DFT results

Compound & Symmetry & System & expt. & Functional & Remark & Result \\
\hline
hexagonal GeSb$_{2}$Te$_{4}$ & - & - & formation enthalpy = -79.14 kJ/mol (layered tetradymite-like, 298 K, silver-saturated, extrapolated from 455-505 K, EMF of galvanic cells) & PET-MAD-S 1.6 (machine-learned potential) & doubtful: it includes the strain energy of another functional's geometry & formation energy from the elements -0.11 eV per atom \\
HfO$_{6}$RuSr$_{2}$ & I4/m & - & - & PBEsol & - & density of electronic states g(E) within roughly 0.2 eV on either side of the Fermi level 0.276 states/eV per atom; near-E$_{F}$ spin polarization -97.42 %; maximum local spin moment 1.059 μ_B \\
S & P3$_{1}$21 & +0.75% biaxial strain in the (0001) plane & unstrained S (Fddd): band gap = 2.5 eV & HSE06@PBE & - & computed bandgap energy 2.82 eV \\
FeGa$_{2}$S$_{4}$ & - & 2D slab, +2.25% biaxial strain in its plane & - & rSCAN & - & computed bandgap energy 0.50 eV \\
Ge$_{7}$Si$_{5}$ & C2 & - & - & PET-MAD-S 1.6 (machine-learned potential) & - & volume 21.6 Å³/atom \\
ordered Sn$_{0.0625}$Si$_{0.4375}$Ge$_{0.5}$ & Cm & -2.4% biaxial strain in the (100) plane & - & MACE-MPA-0 (machine-learned potential) & - & strain energy E$_{s}$ 12.82 meV atom⁻¹; mean in-plane stress (negative in compression) -3.959 GPa \\
BaFe$_{2}$O$_{8}$P$_{2}$ & P-1 & +2.4% uniaxial strain along [010], other dimensions held & unstrained BaFe2O8P2 (R-3): ordered moment = 5 μB (for Fe, powder neutron diffraction) & LDA+U & - & maximum local spin moment 3.643 μ_B \\
GeNiPtSi & Pm & - & - & r2SCAN & - & density of electronic states g(E) within roughly 0.2 eV on either side of the Fermi level 0.251 states/eV per atom \\
HgSSeZn & P3m1 & +1.6% biaxial strain in the (0001) plane & - & r2SCAN & - & volume 24.8 Å³/atom \\
AlN & P6$_{3}$/mmc & at 1.5 GPa & - & mBJ & - & electron effective mass 0.35 m0 \\
ordered Sc$_{0.875}$In$_{0.125}$N & Cmmm & - & - & PBE & doubtful: it includes the strain energy of another functional's geometry & formation energy from the elements -1.67 eV per atom \\
PdPtSn$_{8}$ & C222 & +1% uniaxial strain along [100] & - & PBE & - & volume 24.8 Å³/atom \\
α-GeSe & Pnma & - & - & LDA & - & minimum optical phonon frequency ω$_{min}$ at the Γ point (imaginary modes negative) 30.84 cm-1 \\
SSe$_{3}$TaW & P3m1 & - & - & PBE+D3(BJ) & - & density of electronic states g(E) within roughly 0.2 eV on either side of the Fermi level 0.443 states/eV per atom \\
O$_{4}$SiTi & Cmmm & - & - & PBEsol & - & unit-cell parameter a 6.239 Å; cell length b 6.294 Å; lattice constant c 2.786 Å; ρ 4.249 g/cm3; mean nearest-neighbor separation 1.826 Å \\
scheelite-type INaO$_{4}$ & I4$_{1}$/a & +1.5% biaxial strain in the (001) plane & - & HSE06@PBE & - & computed minimum vertical band gap 3.974 eV \\
wurtzite GaSb & P6$_{3}$mc & - & GaSb (zincblende, F-43m): shear modulus = 35.4 GPa (isotropic polycrystal average), Young's modulus = 88 GPa (isotropic polycrystal average) & PBE & doubtful & Voigt–Reuss–Hill shear modulus 27.33 GPa; Hill-averaged Young's modulus 68.15 GPa; C$_{11}$ 83.43 GPa; C$_{12}$ 31.66 GPa; C$_{13}$ 17.93 GPa; C$_{33}$ 101.5 GPa \\
AlGa$_{3}$N$_{2}$P$_{2}$ & P3m1 & - & - & PET-MAD-S 1.6 (machine-learned potential) & without LO-TO splitting & ω$_{max}$(Γ) 655 cm-1 \\
CaMgOS & R3m & at 2.5 GPa & - & PET-OMat-S (machine-learned potential) & - & volume 15.6 Å³/atom \\
ZrWO5 & Pm & - & - & LDA & doubtful: it includes the strain energy of another functional's geometry & formation energy from the elements -2.91 eV per atom \\
LaNaO$_{6}$Sn$_{2}$ & Fm-3m & - & - & r2SCAN & - & ρ 6.296 g/cm3; mean nearest-neighbor separation 2.180 Å; unit-cell parameter a 8.054 Å; avg. NN distance at the Sn site (6 neighbors) 2.014 Å \\
PdSe$_{2}$ & Pa-3 & - & PdSe2 (Pbca): volume = 21.20 Å³/atom (diffraction) & PET-OMAD-S (machine-learned potential) & - & volume 19.4 Å³/atom \\
α-O$_{3}$W & P4/ncc & - & - & PBE & doubtful: it includes the strain energy of another functional's geometry & ΔE relative to P21/c 2.09 meV atom⁻¹ \\
NbO$_{8}$Ti$_{2}$W & Immm & +1.5% uniaxial strain along [100] & - & CHGNet 0.3.0 (machine-learned potential) & - & volume 11.6 Å³/atom \\